Simulation summary

NaBa2Cu3O6 (Fmmm, No. 69) | hybrid DFT (HSE06) | calculated band gap Eg 2.04 eV
Ca2LaPaSe6 (R3, No. 146) | r²SCAN+rVV10 | calculated band gap Eg 1.92 eV
FeCo2Ni (P4/mmm, No. 123) | hybrid DFT (HSE06) | calculated band gap Eg 0.00 eV
Na3LiTc2O6 (C2/m) | DFT (r2SCAN) | calculated band gap Eg 2.14 eV
hexagonal elpasolite Cs2NaGaF6 | DFT (r2SCAN) | calculated band gap Eg 7.30 eV
C8H8Ag2N6O7S (Cc, No. 9) | r²SCAN+rVV10 | calculated band gap Eg 2.07 eV
LaPS4 (P21/c) | hybrid DFT (HSE06) | calculated band gap Eg 3.14 eV
BaMgMnS3 (Cmcm, No. 63) | hybrid DFT (HSE06) | calculated band gap Eg 2.88 eV
Rb3Np2VS6 (C2/m) | hybrid DFT (HSE06) | calculated band gap Eg 1.22 eV
Cs2Bi2ZnS5 (Pnma, No. 62) | r²SCAN+rVV10 | calculated band gap Eg 2.00 eV
A15 Nb3Si (Pm-3n, No. 223) | DFT (r2SCAN) | calculated band gap Eg 0.00 eV [expt.: band gap = 0 eV (a metal, no gap)]
AgScS2 (R3m) | DFT (r2SCAN) | calculated band gap Eg 1.73 eV
C20H22N4O6 (P-1) | hybrid DFT (HSE06) | calculated band gap Eg 3.29 eV
silver(II) hexafluoroantimonate (P-1, No. 2) | hybrid DFT (HSE06) | calculated band gap Eg 3.05 eV
K2NaGaBr4 (P2/m, No. 10) | hybrid DFT (HSE06) | calculated band gap Eg 4.07 eV
Zn2TiF8 (C2/m) | hybrid DFT (HSE06) | calculated band gap Eg 5.77 eV
C22H24O8 (P-1, No. 2) | hybrid DFT (HSE06) | calculated band gap Eg 4.09 eV
Sr2LuReO6 (P21/c, No. 14) | hybrid DFT (HSE06) | calculated band gap Eg 1.41 eV
Ga3AsS3 (Cm) | GW (G0W0 from r²SCAN) | calculated band gap Eg 2.11 eV
Rb3YCl6 (C2/c) | hybrid DFT (HSE06) | calculated band gap Eg 6.41 eV
Ce3AmV4O16 (P-4m2) | r²SCAN+U | calculated band gap Eg 0.00 eV
TiNbZn2 (P4/mmm, No. 123) | DFT (r2SCAN) | calculated band gap Eg 0.00 eV
YAc2MoO6 (P21/c, No. 14) | r²SCAN+U | calculated band gap Eg 3.42 eV
Tl2Ba3PuO9 (P-3m1) | hybrid DFT (HSE06) | calculated band gap Eg 1.56 eV
CaCoNb2N4 (Cmcm, No. 63) | hybrid DFT (HSE06) | calculated band gap Eg 0.00 eV
C12H9BrClN3O3 (Cc, No. 9) | hybrid DFT (HSE06) | calculated band gap Eg 3.36 eV
SrFe3(P2O7)2 (P21/c, No. 14) | hybrid DFT (HSE06) | calculated band gap Eg 4.01 eV
Ag2P7 (C2/m, No. 12) | hybrid DFT (HSE06) | calculated band gap Eg 1.59 eV
Li3CeU2Se6 (C2/m, No. 12) | hybrid DFT (HSE06) | calculated band gap Eg 0.80 eV
CaLaMgAg (F-43m) | DFT (r2SCAN) | calculated band gap Eg 0.00 eV
BiNi2Se2 (P63/mmc, No. 194) | hybrid DFT (HSE06) | calculated band gap Eg 0.00 eV
Y3Ga3Cr2O12 (Ia-3d, No. 230) | hybrid DFT (HSE06) | calculated band gap Eg 4.84 eV